rev-vdW-DF2 run on AlSb2PTe5 [P-3m1], P-3m1-ordered, unlike-pair fraction 33% finished: volume per atom = 28.8 Å3/atom
DFT (PBEsol) run on tin dioxide (SnO2) [P3221] finished: volume per atom = 16.5 Å3/atom [measured: SnO2 (P42/mnm): volume 11.91 Å³/atom (diffraction)]
rev-vdW-DF2 run on 2H-WSSe, biaxially strained by -1% in the (0001) plane finished: volume per atom = 18.9 Å3/atom
DFT (PBE) run on ordered Mg0.5Hg0.5Se [P-4m2] finished: volume per atom = 28.8 Å3/atom
r2SCAN meta-GGA run on ZrW2 [Fd-3m], biaxially strained by -3.6% in the (001) plane finished: volume per atom = 17.9 Å3/atom [measured: unstrained ZrW2 (Fd-3m): volume 18.40 Å³/atom (diffraction)]
MACE-MPA-0 (machine-learned potential) run on Ru2CoCu [Pmmm], -3% biaxial strain in the (001) plane finished: volume per atom = 12.3 Å3/atom
revTPSS run on ReMoO6 [P4/mmm], at a pressure of 7.5 GPa finished: volume per atom = 13.3 Å3/atom
MACE-MPA-0 (machine-learned potential) run on ordered GaP0.5As0.5 [Pmn21], biaxially strained by +2% in the (001) plane finished: volume per atom = 22.6 Å3/atom
DFT (PBE) run on matlockite-type BaFBr [P4/nmm] finished: volume per atom = 26.4 Å3/atom [measured: volume 25.20 Å³/atom (diffraction)]
PET-OMAD-S (machine-learned potential) run on ordered Mg0.5Zn0.5Al2O4 [F-43m], biaxially strained by +2.4% in the (001) plane finished: volume per atom = 9.7 Å3/atom
GFN1-xTB (tight binding) run on Sn4GeSi7 [Cm], +1% uniaxial strain along [010] finished: volume per atom = 25.1 Å3/atom
DFT (PBE) run on CdSnO2 [P21/m], at a pressure of 2 GPa finished: volume per atom = 17.3 Å3/atom
DFT (PBE) run on Ho3Ni2B3C3 [P63/m] finished: volume per atom = 13.0 Å3/atom
DFT (PBEsol) run on SbNbO4 [Pna21] finished: volume per atom = 13.4 Å3/atom [measured: volume 13.47 Å³/atom (diffraction)]
CHGNet 0.3.0 (machine-learned potential) run on ordered Ba0.5Sr0.5ZrO3 [P4/mmm] finished: volume per atom = 15.1 Å3/atom
revPBE run on vacancy-ordered double perovskite Rb2WCl6 finished: volume per atom = 32.1 Å3/atom [measured: volume 27.42 Å³/atom (293 K, diffraction)]